When KF (Fm-3m) is calculated with rev-vdW-DF2, the V/N is 19.0 Å^3/atom. When it is measured, the volume is 19.11 Å³/atom (diffraction).
When FeTe$_{2}$O$_{5}$Br (P2$_{1}$/c, No. 14) is calculated with AM05, the V/N is 16.9 Å^3/atom. Experimentally, it has a volume of 16.67 Å³/atom (291 K, diffraction).
When NaCl-type SrO is calculated with B3LYP, the lattice constant a is 5.203 Å. Measurements on it find a = 5.14 Å (rock salt, 298 K).
We ran r²SCAN+rVV10 with independent particles and HSE06's gap, where absorption reaches 1 per μm on defect stannite HgIn$_{2}$Te$_{4}$ (geometry optimized at the r²SCAN+rVV10 level) and found that its calculated opt. band gap is 1.28 eV. In experiments on it, the band gap is 0.9 eV (defect stannite, single crystal, 300 K, direct, E perpendicular to c, electroreflectance).
We ran vdW-DF3-opt2 on C15 HfZn2 (Fd-3m) and found that its spin magnetic moment of Hf is 0.34 μB.
When Co3O4 (Fd-3m) is calculated with revPBE, the G (polycrystalline average) is 81.6 GPa, the isotropic Young's modulus is 215 GPa, the isotropic Poisson's ratio is 0.314, the elastic constant C$_{11}$ is 283 GPa, the elastic constant C$_{12}$ is 147 GPa and the elastic constant C$_{13}$ is 147 GPa. As measured, it has a shear modulus of 83.7 GPa (polycrystal, 295 K, resonant ultrasound spectroscopy), a Young's modulus of 219 GPa (polycrystal, 295 K, resonant ultrasound spectroscopy) and a Poisson's ratio of 0.308 (polycrystal, 295 K, resonant ultrasound spectroscopy).
We ran OFR2 on Pb$_{5}$S$_{2}$I$_{6}$ (C2/m, No. 12) and found that its calculated band gap E$_{g}$ is 1.91 eV. When it is measured, the band gap is 1.73 eV (diffuse reflectance).
When ferroelectric NaNO$_{2}$ is calculated with optB86b-vdW, the V/N is 13.2 Å^3/atom. As measured, it has a volume of 13.92 Å³/atom (diffraction).
We ran r2SCAN meta-GGA on CsGdZnTe3 (Cmcm) and found that its calculated band gap E$_{g}$ is 1.65 eV. As measured, it has a band gap of 2.12 eV (orthorhombic, approximate).
We ran vdW-DF3-opt2 on CaSnO3 (Pnma) and found that its ΔH$_{f}$ is -2.46 eV per atom.
When FeGe(OH)6 (P1) is calculated with r²SCAN+D4, the ΔH$_{f}$ is -1.29 eV per atom.
We ran r²SCAN0 on Ba$_{5}$In$_{4}$Te$_{4}$S$_{7}$ (Imm2, No. 44) and found that its calculated smallest valence-to-conduction band separation at the same k-point is 3.00 eV. Experiment gives Ba5In4Te4S7 (Imm2) a band gap of 2.13 eV (optical absorption edge).
When defect chalcopyrite CdIn$_{2}$Te$_{4}$ (geometry optimized at the r²SCAN+rVV10 level) is calculated with G₀W₀@r²SCAN, the calculated smallest valence-to-conduction band separation at the same k-point is 1.87 eV. When it is measured, the smallest direct gap is 1.25 eV.
We ran DD-r²SCANH with spin-orbit coupling on orthorhombic ZnGeN2 (Pna21) (on the r2SCAN structure) and found that its calculated band gap E$_{g}$ is 3.68 eV. Measurements on it find a band gap of 3.3 eV (approximate value).
We ran HSE06 hybrid DFT on beryllonite (NaBePO₄) and found that its static ε$_{r}$ is 6.7.
When rock-salt PbTe (Fm$\bar{3}$m, No. 225) is calculated with revPBE (remark: negative for an imaginary frequency, though too near zero to be told from a real one; without LO-TO splitting), the highest optical phonon frequency at Γ is -9 cm^-1. In experiments on it, the highest zone-centre phonon is 31.69 cm⁻¹ (300 K, zone-centre TO phonon).